crystal, symmetry, case, theory, atomic volume [A^3/atom], experiment
CoNiSi4, R-3m, +3% uniaxial strain along [0001], GGA-PBEsol, 13, -
rhombohedral ordered In0.5Al1.5O3, R3, -2% (0001) biaxial strain, GGA-PBEsol, 9, -
LiNbO3-type ZnGeO3, R3c, +2% biaxial strain in the (10-10) plane, DFT-LDA, 10, -
Ag2SiTeO6, R3, -, DFT-LDA, 12, -
trigonal ordered In0.5Ga0.5P, P3m1, -, r²SCAN, 23, -
AuCd-type MoIr, -, -, r²SCAN, 15, volume = 14.64 Å³/atom (diffraction)
PtNiSi, F-43m, +3% biaxial strain in the (110) plane, SevenNet-0 (machine-learned potential), 14, -
monoclinic ordered Al0.5In1.5O3, Pm, -, GGA-PBEsol, 12, -